Calculated properties

compound; space group; system; theory; remark; result; experimental value
(10-10) Mg5Cu surface; P-62m; 4.6 Å film; LDA; -; vacuum work function 3.5 eV; -
Be12Nb; I4/mmm; neutral Nb_Be center (12-fold site), 52-atom cell, Nb-rich; SCAN; doubtful: it includes the strain energy of another functional's geometry; formation energy 3.6 eV; -
Be2Zn3SSe4; Cm; -; evGW0@r2SCAN; -; "computed maximum bandgap in the neighbourhood of the Fermi energy 3.689 eV; computed energy separation between the highest filled and lowest empty states 3.689 eV"; -
Rh3Co3Al2; Pm; -; PBEsol; -; computed energy gap 0.0 eV; -
LaY2AlC; P4/mmm; neutral Al-on-La antisite, 40-atom cell; HSE06; -; electronic DOS in a window of about ±0.4 eV centered on the Fermi energy 0.303 states/eV per atom; -
Mg3Al13; Amm2; Mn_Mg center (next to 10 Al and 2 Mg), 1 in 6; r2SCAN; -; "lattice parameter along the a axis 8.059 angstrom; b 8.145 angstrom; cell parameter along the c axis 8.135 angstrom; average bond length at the dopant site (12 nearest neighbors) 2.829 angstrom; relative change in volume per atom -1.689 %"; -
(10-10) Mg3Ir2PdIn3 surface; P-62m; 19.9 Å film; r2SCAN+SOC; -; electronic DOS in a window of about ±0.2 eV centered on the Fermi energy 0.409 states/eV per atom; -
GaAl4AsSb4; Imm2; (100) surface, 8.6 Å film; HSE06; -; "average nearest-neighbor distance ⟨dNN⟩ 2.571 angstrom; film thickness t from the outermost nuclear positions 7.104 angstrom; minimum nearest-neighbour distance 2.427 angstrom"; -
(0 0 1) rock-salt NaCl surface; -; 8.4 Å film; PBEsol; -; electron affinity (EA) 1.7 eV; NaCl (Fm-3m): electron affinity = 0.8 eV (published photoelectric threshold minus luminescence-excitation gap)
CaLaCo4; F-43m; Ta substituting for Ca, 1 in 4; LDA; -; "electronic DOS in a window of about ±0.4 eV centered on the Fermi energy 1.376 states/eV per atom; spin polarization P close to the Fermi level -14.27 %; net spin magnetisation per cell 2.761 μB; largest atomic spin magnetic moment 0.307 μB"; -
Pb3Zr2TiO9; P3m1; neutral V_O center (next to 1 Ti), 30-atom cell, from the pure elements; PBEsol; -; formation energy 4.8 eV; -
Ga3AlPN2As; Pm; -; PET-OMAD-S (machine-learned potential); -; "speed of sound (shear waves, polycrystal) 3.592 km s⁻¹; elastic Debye temperature θD 475.7 K"; -
(0 0 1) Nb5Ru6Pt surface; Immm; 6.3 Å film; r2SCAN+SOC; -; vacuum work function 4.7 eV; -
Ni6Zn2N; P4/mmm; Hg_Zn center, 1 in 8; HSE06; -; substitution energy 1.1 eV; -
FeCr2Se4; C2/m; (010) surface, 7.2 Å film; MACE-MPA-0 (machine-learned potential); -; surface energy γ 0.6 J m-2; -
LaB2C6; P6/mmm; -; r2SCAN; -; volume per atom 12 Å3/atom; -
(0 0 1) YCuS2 surface; P2_12_12_1; 6.2 Å film; r2SCAN+D3(BJ)-ATM; -; ionization potential 5.6 eV; -
(0 1 0) MnBSi surface; P2_1/m; 4.3 Å film; PBEsol+DMFT; -; "long-time d-shell moment in the paramagnet (maximum over sites) 1.831 μB; highest instantaneous on-site magnetic moment of the d electrons 2.538 μB"; -
FeIr3Ag2Rh10; P4mm; middle pair; PBEsol; -; "electronic DOS in a window of about ±0.4 eV centered on the Fermi energy 1.276 states/eV per atom; spin polarization P close to the Fermi level -4.00 %; largest atomic spin magnetic moment 3.090 μB; pair binding energy (negative = bound) 0.428 eV"; -
(1 1 0) HfCu2 surface; I4/mmm; 11.5 Å film; PBEsol; -; surface energy γ 1.7 J m-2; -
(0 0 1) SrRhAs surface; P2_13; 9.7 Å film; PBEsol; -; vacuum work function 3.5 eV; -
(11-20) YNi4GaAl2 surface; R-3m; 6.0 Å film; SevenNet-l3i5 (machine-learned potential); -; surface energy γ 1.3 J m-2; -
Mg5ZnGa4; P4/mmm; (110) surface, 9.3 Å film; HISS; doubtful: the cells may differ in a second way, such as a distortion that only some of them made, so their differences needn't come from the stated change; vacuum work function 3.9 eV; -
(1 1 0) Cs2RuCl6 surface; Fm-3m; 3.6 Å film; r2SCAN; doubtful: the reference from which the result counts may be unsound; surface energy γ 0.1 J m-2; -
Hf2Zr2VS10; P3m1; As_S center (site 2 of 10), 1 in 30; r2SCAN+D3(BJ); doubtful: the moment doesn't fit the electron count, so bands are partly filled on this k-mesh; computed energy separation between the highest filled and lowest empty states 0.000 eV; -
Ga3Al3N5Sb; P3m1; -; LDA; doubtful: it includes the strain energy of another functional's geometry; E_form -1.0 eV per atom; -
MnCo4In; F-43m; neutral V_In center, 24-atom cell, from the pure elements; HSE06; doubtful: it includes the strain energy of another functional's geometry; formation energy 3.0 eV; -
KTe3O6F; R-3; neutral O_i center, 44-atom cell; HSE06; -; "computed maximum bandgap in the neighbourhood of the Fermi energy 3.949 eV; computed energy separation between the highest filled and lowest empty states 3.949 eV"; -
D022 NbAl3; I4/mmm; As substituting for Nb, 20% As; LDA; -; electronic DOS in a window of about ±0.4 eV centered on the Fermi energy 0.257 states/eV per atom; -
NiSiP2; P-4m2; neutral V_Si center, 32-atom cell, from the pure elements; r2SCAN; -; formation energy 3.1 eV; -
(1 1 0) Cr3Pd7 surface; C2/m; 14.9 Å film; vdW-DF2; not the ground state; net magnetization 1.0 μB/atom; -
Ni4Al2Si5Ge; P1; -; r2SCAN; -; "electronic DOS in a window of about ±0.4 eV centered on the Fermi energy 0.191 states/eV per atom; formation energy referenced to the C2221 phases of Ni2AlGe3 and Ni2AlSi3 3.969 meV/atom"; -